Computed values

As measured, Pb2GeS4 (P21/c) has a volume of 25.22 Å³/atom (diffraction).
Q: What does r²SCAN+rVV10 give for Pb2GeS4 [No. 15]?
A: The volume is 27.7 Å³ per atom.